| Formula | Symmetry | Case | Theory | Atomic volume [Å^3/atom] | expt. |
|---|---|---|---|---|---|
| Ti5RuAlC3 | R3m | +2% uniaxial strain along [0001] | DFT-LDA | 12.2 | - |
| PtP2 | P-3m1 | - | r2SCAN+rVV10 | 14.8 | PtP2 (Pa-3): volume = 15.40 Å³/atom (diffraction) |